First-principles data

compound, symmetry, system, functional, remark, highest optical phonon frequency at Γ [cm^-1], lab value
B₃GaSb₄, "P3m1, No. 156", -, r2SCAN, without LO-TO splitting, 587, -
silver aluminum sulfide (AgAlS₂), "P-4m2, No. 115", -, r2SCAN, without LO-TO splitting, 469, -
Fe-Cu-Al compound Fe₂CuAl₃, "P4/mmm, No. 123", -1.5% uniaxial strain along [110], PBEsol, without LO-TO splitting, 370, -
Zn₂SiO₄-III, "Pnma, No. 62", +4.5% shear strain between [001] and [010], PET-OMat-S+D3(BJ) (machine-learned potential), without LO-TO splitting, 992, -
ordered Sn₀.₂₅Si₀.₇₅, "R3m, No. 160", -, r2SCAN, without LO-TO splitting, 473, -
TaPtSe3Te, Cm, -1.2% biaxial strain in the (100) plane, r2SCAN+D3(BJ), without LO-TO splitting, 265, -
calcium magnesium gallium nitride (CaMg₂Ga₂N₄), "Cm, No. 8", -, r2SCAN, without LO-TO splitting, 750, -
Mg2Cd4S3Se3, Cm, -, MACE-MPA-0 (machine-learned potential), without LO-TO splitting, 283, -
NiAs-type BaO, P63/mmc, started as P63/mmc, PBEsol, without LO-TO splitting, 427, BaO (Fm-3m): highest zone-centre phonon = 146 cm⁻¹ (infrared TO mode)
FrCs4HBr4, I4/m, "+3% uniaxial strain along [100], other dimensions held", r2SCAN, without LO-TO splitting, 387, -
Rb2TlGaSe6, Cm, -, PET-OMat-S (machine-learned potential), doubtful: it relaxed to a cell whose proportions differ from the given one's by over 8%; without LO-TO splitting, 187, -
BeNa2I3Br, Cm, on the lattice of BeAg2I3Br, r2SCAN, without LO-TO splitting, 480, -
Kr, "P6₃/mmc, No. 194", at 2 GPa, r2SCAN+D3(BJ), without LO-TO splitting, 94, -
Cd7Se6Te, R3m, -, Stillinger-Weber (force field), without LO-TO splitting, 256, -
Sc6AlGaSi4, C2/m, -0.8% biaxial strain in the (001) plane, PET-OMAD-S (machine-learned potential), without LO-TO splitting, 393, -
Zr-Pt-Al compound Zr₂PtAl₃, "P3m1, No. 156", on the lattice of Ti2PtAl3, SevenNet-0 (machine-learned potential), without LO-TO splitting, 451, -
copper molybdenum bromide (Cu₂MoBr₆), "R-3, No. 148", +1.2% biaxial strain in the (0001) plane, r2SCAN+D3(BJ), without LO-TO splitting, 221, -
yttrium germanide (YGe₃), "Cmcm, No. 63", -, rev-vdW-DF2, without LO-TO splitting, 236, -
cubic BP, -, +4.5% shear strain between [110] and [001], PBEsol+D3(BJ), without LO-TO splitting, 850, "unstrained BP (zinc blende, F-43m): highest zone-centre phonon = 794 cm⁻¹ (300 K, Raman scattering)"
zirconium titanium silicide (ZrTiSi), "I4/mmm, No. 139", -1.2% biaxial strain in the (001) plane, PET-OMat-S (machine-learned potential), without LO-TO splitting, 343, -
Sc-Pt-Zn compound ScPt₂Zn, "I4/mmm, No. 139", -, LDA, without LO-TO splitting, 282, -
Ir-Rh-Zn compound Ir₂RhZn, "Pmm2, No. 25", -, PBEsol, without LO-TO splitting, 220, -
Ti-Ga-Hg compound Ti₄Ga₃Hg, "I4/mmm, No. 139", on the lattice of Ti4Cu3Hg, HSE06, without LO-TO splitting, 340, -
BaSrFe2C6, Fm-3m, -, HSE06, doubtful; without LO-TO splitting, 498, -